Computed values

compound; space group; system; method; remark; result; expt.
ZrNbO₄; P-4m2; +0.75% biaxial strain in the (001) plane; PET-MAD-S 1.6 (machine-learned potential); -; volume 11.0 Å³ per atom; -
Li₂TaNbO₆; C2; +1% biaxial strain in the (100) plane; DFT-LDA; -; mean electron mass 2.28 electron masses; -
TiGeSi₂O₈; P3m1; -; AM05; -; hole mass (harmonic mean over directions) 1.797 m_e; -
NbRuRhCo; Pmmm; +4.5% biaxial strain in the (001) plane, other dimensions held; DFT-LDA; -; "density of states within about 0.2 eV of the Fermi level 1.052 states/eV per atom; mean Fermi velocity 3.545 10⁵ m/s"; -
FePt₂Au; P4/mmm; -; GGA-PBEsol; not the ground state; energy of formation -0.03 eV per atom; -
HfZrSiGeO₈; Imm2; -; GGA-PBE; -; mean electron mass 0.43 electron masses; -
Pb₅SnS₄Se₂; C2/m; -; GGA-PBE; -; volume 27.7 Å³ per atom; -
SnMoS₄; Imma; -; GGA-PBE; -; density of states within about 0.4 eV of the Fermi level 0.495 states/eV per atom; -
SnPb₃Ge₄; P3m1; -; PET-MAD-S 1.6 (machine-learned potential); without LO-TO splitting; top optical phonon 242 cm⁻¹; -
La₂GeBr₂; R-3m; on the lattice of La2GeI2; MACE-MPA-0+D3(BJ) (machine-learned potential); -; "elastic constant C44 1.62 GPa; Poisson's ratio (Hill average) 0.252"; -
Ni₂HgSi; P4/mmm; at 12 GPa; GGA-PBE; -; lowest optical phonon at the zone centre (negative if imaginary) 84.35 cm⁻¹; -
Mg₂HfPbO₆; Amm2; -; DFT-LDA; -; mean electron mass 0.41 electron masses; -
Zn2CdO3; Cmc21; +1% biaxial strain in the (001) plane; PET-OMat-S+D3(BJ) (machine-learned potential); without LO-TO splitting; top optical phonon 511 cm⁻¹; -
CaVO₃; Cmcm; -; MACE-MPA-0 (machine-learned potential); -; volume 17.6 Å³ per atom; -
CdPb3O4; P4mm; -; PBE+D3; -; hole mass (harmonic mean over directions) 0.933 m_e; -
CoCuSn₂; P-3m1; -2.4% biaxial strain in the (11-20) plane; MS2; -; "density of states within about 0.2 eV of the Fermi level 0.550 states/eV per atom; mean Fermi velocity 6.326 10⁵ m/s; energy relative to the unstrained cell 11.94 meV/atom; mean in-plane stress, positive in tension -4.516 GPa"; -
GeScBiTe₄; Cccm; -; r²SCAN; -; "density 6.289 g/cm³; mean distance to the nearest neighbour 2.958 Å; lattice constant a 8.547 Å; lattice constant b 12.09 Å; lattice constant c 8.556 Å"; -
TiReSe₄; P-6m2; -; rev-vdW-DF2; -; density of states within about 0.2 eV of the Fermi level 0.723 states/eV per atom; -
CdSiO3; C2/m; -; r²SCAN; -; volume 10.7 Å³ per atom; CdSiO3 (P21/c): volume = 12.62 Å³/atom (293 K, diffraction)
B32 LiCd; -; -; r²SCAN; without LO-TO splitting; top optical phonon 330 cm⁻¹; -
GaInNSb; P3m1; at 1.5 GPa; r²SCAN; -; density of states within about 0.4 eV of the Fermi level 0.250 states/eV per atom; -
MoNb₅N₆; P-6m2; -; GGA-PBE; -; volume 10.6 Å³ per atom; -
AlCu; R-3m; +1.5% uniaxial strain along [0001], other dimensions held; AM05; -; "density of states within about 0.2 eV of the Fermi level 0.331 states/eV per atom; mean Fermi velocity 9.249 10⁵ m/s"; -
ScCu₂InO₄; P2/m; -; SevenNet-0 (machine-learned potential); -; bulk modulus 130 GPa; -